Task: estimate the PBEsol result for Ta2MnFeRu4 in I4/mmm.
Answer: atomic volume 14.2 Å³ per atom

Task: estimate the r2SCAN result for Mg2Hg4Te3Se3 in P1.
Answer: reciprocal of the direction-averaged inverse hole effective mass 0.139 m_e, largest normal-mode wavenumber at the simulation cell's Brillouin-zone center 286.3 cm-1 and mixing enthalpy with respect to Imm2 MgHg2Te3 and Imm2 MgHg2Se3 22.38 meV atom⁻¹

Task: estimate the WC result for RbC2N2Br in C2/m (biaxially strained by -1.5% in the (001) plane).
Answer: elastic strain energy 0.575 meV atom⁻¹ and direction-averaged in-plane stress σ_ip (positive for tension) -0.136 GPa

Q: What does PBEsol give for Rb3K2AgBiSb in R3m?
A: The modulus of rigidity (Hill average) is 6.83 GPa, the Young's modulus E in the Hill approximation is 17.77 GPa, the largest normal-mode wavenumber at the simulation cell's Brillouin-zone center is 177.1 cm-1, the mixing enthalpy with respect to R-3m Rb3K2AgSb2 and R-3m Rb3K2AgBi2 is 0.685 meV atom⁻¹, the VRH Poisson's ratio is 0.302 and the longitudinal wave velocity of the polycrystalline aggregate is 2.419 km s⁻¹.

Task: estimate the LDA (VWN) result for MnFeAl2 in P4/mmm (+1% biaxial strain in the (100) plane).
Answer: magnetic moment per atom 0.58 μB per atom
Experimentally, unstrained MnFeAl2 (alloy, Pm-3m) has a saturation moment per atom of 0.44 μB (2 K, SQUID).

Task: estimate the HSE12 result for HfCrC in P3m1.
Answer: atomic volume 14.1 Å³ per atom

Task: estimate the PBEsol result for Ca4RuIrRh2N4 in Fmmm.
Answer: longitudinal wave velocity of the polycrystalline aggregate 5.607 km s⁻¹, v_t (polycrystal) 3.087 km s⁻¹ and Θ_D (elastic) 411.6 K

Task: estimate the BEEF-vdW result for SnGeSe4 in C2/m (-0.75% biaxial strain in the (100) plane).
Answer: atomic volume 27.5 Å³ per atom

Task: estimate the r2SCAN+D3(BJ)-ATM result for Mg2V2I3Br5 in Cm (remark: not the ground state; doubtful).
Answer: m_e* 1.52 m_e

Q: What does PBEsol give for TaRh2Zn in I4/mmm?
A: The K_0 is 242 GPa.

Task: estimate the PET-MAD-S 1.6 (machine-learned potential) result for Ba2CaSr3F6 in C2/m.
Answer: atomic volume 25.9 Å³ per atom

Task: estimate the EAM (force field) result for Mg2Pd in I4/mmm (same cell size and shape as Ti2Pd) (remark: without LO-TO splitting).
Answer: highest phonon wavenumber at q = 0 (without LO–TO splitting) 380 cm-1

Q: What does HSE06 give for Cd3ZnS2Te2 in P3m1 (at 6 GPa)?
A: The atomic volume is 26.0 Å³ per atom.

Task: estimate the r2SCAN result for In3AlNAs3 in Cm.
Answer: theoretical density 5.444 g/cc, mean nearest-neighbor separation 2.308 Å, lattice parameter along the a axis 13.38 Å, b-axis lattice constant 4.058 Å, length of lattice vector c 6.962 Å and conventional unit-cell parameter β 99.85 deg

Task: estimate the r2SCAN result for W2Cu3Zn in P4/mmm (same cell size and shape as W2Ir3Zn).
Answer: ρ(300 K) 18.9 μΩ-cm

Task: estimate the r2SCAN result for wolframite-type MgWO4 in P2/c (+3.38% shear strain between [100] and [010]) (remark: without LO-TO splitting).
Answer: highest phonon wavenumber at q = 0 (without LO–TO splitting) 923 cm-1
In the lab, unstrained MgWO4 (wolframite, P2/c) shows a highest zone-centre phonon of 916.8 cm⁻¹ (single crystal, Raman scattering).